Calculated properties

Crystal, Symmetry, Case, Theory, Remark, Volume [Å³/atom], lab value
La2SSe2, "P-6m2, #187", under biaxial strain of +2.4% in the (10-10) plane, r²SCAN, -, 36, -
Zn2SbBr, "R3m, #160", -, DFT-LDA, -, 27, -
SiO2, P3121, at 5 GPa, GGA-PBE, -, 12, "SiO2 (P3221) at ambient pressure: volume 12.58 Å³/atom (298 K, diffraction)"
Cd2AsF, "P-6m2, #187", -, GGA-PBE, -, 24, -
CuPt-ordered In2PAs, R3m, -1.5% biaxial strain in the (10-10) plane, PET-OMAD-S (machine-learned potential), -, 26, -
Mo6PbS8, "R-3, #148", -, DFT-LDA, -, 18, volume 18.63 Å³/atom (diffraction)
BiSbSeTe2, "R3m, #160", under biaxial strain of +3.6% in the (0001) plane, PET-OMat-S+D3(BJ) (machine-learned potential), -, 31, -
AgAl, "R-3m, #166", -, EAM (force field), doubtful: it relaxed to a cell whose proportions differ from the given one's by over 8%, 17, -
α-germanium(IV) nitride, -, -, SevenNet-l3i5 (machine-learned potential), -, 13, -
hcp Pd, P63/mmc, +2% biaxial strain in the (10-10) plane, EAM (force field), -, 15, unstrained Pd (Fm-3m): volume 14.75 Å³/atom (diffraction)
RuCo3NiSi10, "Cm, #8", -, r²SCAN, -, 13, -
Zn2CdSnO4, "P4mm, #99", -, GGA-PBE, -, 16, -
La3Si2N3O4, "I-4m2, #119", -, GGA-PBE, -, 12, -
BaSrTe2O6, "Pm, #6", under biaxial strain of +2% in the (001) plane, SevenNet-l3i5+D3(BJ) (machine-learned potential), -, 18, -
Ga3Sb2As, "Imm2, #44", -, MACE-MPA-0 (machine-learned potential), -, 28, -
CoZnSiO4, Imma, +1% biaxial strain in the (100) plane, rigid-ion Morse (force field), -, 10, -
Fe8Co5Ni3, "P2/m, #10", under biaxial strain of -1.6% in the (001) plane, EAM (force field), doubtful: it relaxed to a cell whose proportions differ from the given one's by over 8%, 11, -
PbCoTaO5, C2/c, -, PBE+U, -, 14, -
Sn2GeSi, "Pmm2, #25", -, PET-MAD-S 1.6 (machine-learned potential), -, 28, -
LaCuNCl, R3m, at 1.5 GPa, PET-MAD-S 1.6 (machine-learned potential), -, 22, -
PdO, Fm-3m, -, MACE-MPA-0 (machine-learned potential), -, 12, PdO (P42/mmc): volume 12.23 Å³/atom (diffraction)
β-silicon carbide, -, under biaxial strain of -1% in the (001) plane, GFN1-xTB (tight binding), -, 11, unstrained SiC (F-43m): volume 10.35 Å³/atom (diffraction)
GeSiO4, "Imm2, #44", -, r²SCAN, -, 19, -
D022 niobium trialuminide, -, -, PET-MAD-S 1.6 (machine-learned potential), -, 16, -
SnSi3O8, "P3, #143", -, rigid-ion Morse (force field), -, 18, -
Hf3NbO8, Pmm2, -2.25% uniaxial strain along [001], GGA-PBE, -, 11, -
alpha-CdSO4, Pmn21, +3% biaxial strain in the (100) plane, PET-OMat-S (machine-learned potential), -, 14, unstrained CdSO4 (Pmn21): volume 12.12 Å³/atom (diffraction)
Cd2SeTe, "R3m, #160", under biaxial strain of +1% in the (0001) plane, r²SCAN+rVV10, -, 32, -
Fe4Co3Ni, "Cmmm, #65", -1.5% [010] uniaxial strain, MEAM (force field), -, 12, -
CdZn3O4, "Cm, #8", -, SevenNet-l3i5 (machine-learned potential), -, 13, -
m-zirconium dioxide, -, -, rigid-ion Morse (force field), -, 12, volume 11.88 Å³/atom (diffraction)
Ge9Si5, "R3m, #160", under biaxial strain of -0.8% in the (0001) plane, GFN1-xTB (tight binding), -, 23, -